| compound | symmetry | case | functional | remark | result | measured |
|---|---|---|---|---|---|---|
| Al2 Ba1 Ge2 O8 | P-3, #147 | - | PBEsol+D3 | - | effective mass of electrons 0.44 m0 | - |
| S2 Te1 Zn3 | I-4m2, #119 | - | PBEsol | - | ΔEf -0.62 eV/atom | - |
| NaLiGa2Te4 | I-4 | - | HSE06 | - | volume per atom 32.4 Å3/atom | - |
| magnesium zinc oxide (Mg3ZnO4) | C2/m, #12 | - | r²SCAN | - | volume per atom 9.4 Å3/atom | - |
| indium gallium phosphide (In6GaP7) | R3m, #160 | constrained to the In6GaAs7 lattice | r²SCAN | - | avg. NN distance rNN 2.598 Å; ⟨dNN⟩ (P site, 4-fold coordination) 2.621 Å | - |
| Ca2La4Pd3Pt3 | I4/mmm | - | PET-OMat-S (machine-learned potential) | - | bulk modulus B 64 GPa | - |
| Ba1 Mg1 O6 Sr1 W1 | F-43m, #216 | - | HSE06 | - | calculated direct band gap 4.427 eV | - |
| LaAuInGa2 | Imm2 | - | PBEsol | without LO-TO splitting | highest-frequency Γ mode without LO–TO splitting 226 cm^-1 | - |
| HfZr2 | P-62m | - | GAM | - | ΔEf 0.00 eV/atom | - |
| magnesium vanadium oxide (Mg3V2O8) | Cmce, #64 | biaxially strained by +1% in the (001) plane | r²SCAN | - | frequency of the lowest Γ-point optical mode (negative values denote imaginary frequencies) 144.8 cm^-1; average high-frequency dielectric constant 3.544; long-wavelength index of refraction (isotropic average) 1.883 | - |
| Mg1 O3 Si1 | R3c, #161 | - | PBEsol | - | static dielectric constant 12.9 | Mg1 O3 Si1 (phase not stated): static permittivity = 6 (ceramic, at 1 MHz) |
| L12 Pt3In | Pm-3m, #221 | - | PBEsol | without LO-TO splitting | highest-frequency Γ mode without LO–TO splitting 187 cm^-1 | - |
| KTaO3 | Pm-3m | started as P4mm | PET-OMAD-S (machine-learned potential) | - | E − E(Pm-3m) 0.00 meV/atom | - |
| Ba1 Cu2 Ge1 Se4 | I222, #23 | - | rev-vdW-DF2 | - | bulk modulus B 31 GPa | - |
| Fe7Ga | I4/mmm | - | r²SCAN | without LO-TO splitting | highest-frequency Γ mode without LO–TO splitting 300 cm^-1 | - |
| Cd4 S1 Se2 Te1 | P-4m2, #115 | - | PBEsol+U+SOC | without LO-TO splitting | highest-frequency Γ mode without LO–TO splitting 248 cm^-1 | - |
| B1 In3 P4 | Pmm2, #25 | - | PBEsol | - | ΔEf -0.07 eV/atom | - |
| barium lanthanum titanium oxide (BaLa2TiO6) | R3, #146 | - | PBEsol | - | static dielectric constant 26.5 | - |
| rocksalt ZnO | Fm-3m, #225 | - | SevenNet-0 (machine-learned potential) | - | volume per atom 10.2 Å3/atom | ZnO (P63mc): volume = 11.90 Å³/atom (298 K, diffraction) |
| cubic CsK2Sb | - | biaxially strained by -2% in the (001) plane | PBEsol | - | strain energy Es 2.443 meV/atom; mean in-plane stress (negative in compression) -0.495 GPa | - |
| sodium lithium magnesium sulfide (NaLiMgS2) | I-4m2, #119 | - | TPSSh | - | calculated Eg 3.40 eV | - |
| Fe1 Ge3 Se2 Te2 | Cm, #8 | - | PET-OMat-S (machine-learned potential) | not the ground state | ΔEf -0.04 eV/atom | - |
| barium iridium palladium oxide (BaIrPdO6) | P312, #149 | -2.4% biaxial strain parallel to (0001), zero out-of-plane strain | MS1 | - | maximum spin magnetic moment on a single atom 1.403 μB; strain energy Es 16.49 meV/atom; mean in-plane stress (negative in compression) -6.945 GPa | - |
| Se3 Ta1 Te1 W1 | P3m1, #156 | +3% biaxial strain parallel to (0001), zero out-of-plane strain | HSE06 | - | near-Fermi-level density of states (DOS, window half-width ≈ 0.2 eV) 0.376 states/eV per atom | - |
| B1 Cu1 Se1 Te1 | Cc, #9 | - | PBEsol | - | ⟨dNN⟩ (Te site, 2-fold coordination) 2.281 Å | - |
| Ge1 Mg2 O4 | Imma, #74 | - | rigid-ion Morse (force field) | without LO-TO splitting | highest-frequency Γ mode without LO–TO splitting 842 cm^-1 | Ge1 Mg2 O4 (Fd-3m): highest zone-centre phonon = 777 cm⁻¹ (powder, Raman) |
| hexagonal CdS | - | under +0.75% shear between [0001] and [1-100] | PBEsol | - | frequency of the lowest Γ-point optical mode (negative values denote imaginary frequencies) 43.93 cm^-1; lattice thermal conductivity at 300 K, averaged over x, y and z 12.94 W/(m K); 300 K lattice thermal conductivity (LTC) transverse to the c axis 12.77 W/(m K); κL,c(300 K) 13.27 W/(m K); average lattice thermal conductivity of the isotopically pure crystal at 300 K 13.57 W/(m K) | unstrained CdS (greenockite, P63mc): thermal conductivity = 14 W/(m K) (in the basal plane); unstrained CdS (wurtzite, P63mc): thermal conductivity = 0.16 W/(cm K) (298 K), thermal conductivity = 0.2 W/(cm K) (along c) |
| sodium lithium tin oxide (NaLiSnO3) | C2, #5 | - | PBEsol | - | static dielectric constant 8.3 | - |
| magnesium zinc oxide (MgZn3O4) | Cmmm, #65 | - | r²SCAN | - | volume per atom 9.7 Å3/atom | - |
| Se1 Te1 W1 | Cm, #8 | - | HISS | - | calculated Eg 1.19 eV | - |
| B2 N1 P1 | P-4m2, #115 | at 4 GPa | r²SCAN | - | calculated direct band gap 0.665 eV | - |
| HfTiCu4Al2 | P-6m2 | - | PBEsol | - | volume per atom 14.2 Å3/atom | - |